Simulation summary

crystal  symmetry  system  functional  remark  result  measured
zinc-blende CdTe  F-43m  -  PET-MAD-S 1.6 (machine-learned potential)  -  mean lattice thermal conductivity at 300 K 5.809 W/(m K); mean lattice thermal conductivity at 300 K with a single isotope of each element 5.933 W/(m K)  thermal conductivity 7.5 W/(m K) (300 K)
SrCaRu₂Si₂  P4mm  -  rev-vdW-DF2  -  volume 21.3 Å³ per atom  -
NbWRuNi  P1̄  -  DFT (r2SCAN)  -  volume 14.3 Å³ per atom  -
GaAl5N3P3  P3m1  -  rMGGAC  -  computed band gap 0.25 eV  -
NbVF₆  I4/mmm  +1% uniaxial strain parallel to [110]  DFT (PBEsol)  -  volume 15.9 Å³ per atom  -
CdSc₂Ag  P4/mmm  -  SG4  -  volume 20.4 Å³ per atom  -
Si2MoWO10  P-1  -  hybrid DFT (HSE06)  -  density 4.606 g/cm³; mean distance to the nearest neighbour 1.694 Å; lattice constant a 5.281 Å; lattice constant b 5.290 Å; lattice constant c 7.303 Å; mean distance from W to its 6 nearest neighbours 1.893 Å  -
MnFe₂Pt  R3̄m  -  MACE-MPA-0 (machine-learned potential)  not the ground state  bulk modulus 143 GPa  -
YCu₂As₂  P3̄m1  -  AM05  -  density of states within about 0.2 eV of the Fermi level 0.431 states/eV per atom  -
CuAu₃F₈  C2/m  -  rVV10  -  bulk modulus 46 GPa  -
Rb₂ZnO₂  Ibam  in the K₂ZnO₂ lattice  DFT (r2SCAN)  -  static dielectric constant 9.5  -
LuCoIn5  P4/mmm  -  r²SCAN+rVV10  -  volume 21.2 Å³ per atom  -
alpha-Co  P6₃/mmc  [11̄00], [0001] shear strain component = +4.5%  rMS-RPBEl  -  density of states within about 0.2 eV of the Fermi level 0.714 states/eV per atom; mean Fermi velocity 3.702 10⁵ m/s; spin polarisation near the Fermi level -60.39 %  -
Pb₂SnS₂Te  P3̄m1  pressure: 2 GPa  r²SCAN-L  -  volume 27.6 Å³ per atom  -
Hf₂RuCu  Fm3̄m  -1.6% uniaxial strain parallel to [110]  r²SCAN+SOC  -  computed band gap 0.00 eV  -
Ga₂TeS  P6₃mc  (0001) biaxial strain, ε_∥ = +2.4%, ε_⊥ = 0  rVV10  -  energy relative to the unstrained cell 8.901 meV/atom; mean in-plane stress, positive in tension 2.081 GPa  -